Calculations on SnGe2 (tin germanide) [P-3m1, trigonal] with PET-MAD-S 1.6 (machine-learned potential) yield a mean atomic volume of 27.1 Å³ per atom.
With rVV10, we obtain for white P [P-1, triclinic] (at 0.5 gigapascals) a mean atomic volume of 25.0 Å³ per atom. Experiment gives P (P-1) at ambient pressure a volume of 26.47 Å³/atom (158 K, diffraction).
Calculations on Ba2SrPbS4 [P2/m] with PET-MAD-S 1.6 (machine-learned potential) yield a mean atomic volume of 30.0 Å³ per atom.
Calculations on HfGeO4 [Cmmm, orthorhombic] (at 20 gigapascals) with SevenNet-0 (machine-learned potential) yield a mean atomic volume of 10.3 Å³ per atom. When HfGeO4 (I41/a) at ambient pressure is measured, the volume is 10.34 Å³/atom (diffraction).
Calculations on delafossite AgAlO2 [R-3m, rhombohedral] (biaxially strained by -1.6% in the (0001) plane) with r2SCAN meta-GGA yield a mean atomic volume of 10.7 Å³ per atom. Experiment gives unstrained AgAlO2 (P63/mmc) a volume of 11.09 Å³/atom (diffraction).
With SCAN, we obtain for zinc blende MgSe a mean atomic volume of 26.0 Å³ per atom.
Calculations on CuAl2-type Ta2Ni with GGA-PBEsol yield a mean atomic volume of 15.2 Å³ per atom. As measured, it has a volume of 15.69 Å³/atom (diffraction).
With DFT-LDA, we obtain for Ga2Al5As7 [R3m] a mean atomic volume of 22.4 Å³ per atom.
With PET-OMat-S (machine-learned potential), we obtain for B7N4As3 [I-4m2, tetragonal] a mean atomic volume of 9.0 Å³ per atom.
Calculations on IrPt4 intermetallic [I4/m, tetragonal] (uniaxial strain ε = -2% along [110]) with HSE06 hybrid DFT yield a mean atomic volume of 14.8 Å³ per atom.
With LAK, we obtain for ZrIr2Ga intermetallic [P4/mmm, tetragonal] a mean atomic volume of 16.3 Å³ per atom.
Calculations on Al3BP4 [R3m] with GGA-PBEsol yield a mean atomic volume of 18.2 Å³ per atom.
With PET-OMAD-S (machine-learned potential), we obtain for ordered Ga0.4Al0.6P0.6As0.4 [Imm2, orthorhombic] a mean atomic volume of 21.3 Å³ per atom.
With MS-PBEl, we obtain for BaS (barium sulfide) [P63/mmc, hexagonal] a mean atomic volume of 33.2 Å³ per atom. In the lab, BaS (Fm-3m) shows a volume of 32.58 Å³/atom (diffraction).
Calculations on CdNi2AuN (cadmium nickel gold nitride) [P4/mmm, tetragonal] with PET-OMat-S (machine-learned potential) yield a mean atomic volume of 13.5 Å³ per atom.
With MACE-MPA-0 (machine-learned potential), we obtain for CsAg2RhCl6 (cesium silver rhodium chloride) [R-3, rhombohedral] a mean atomic volume of 32.3 Å³ per atom.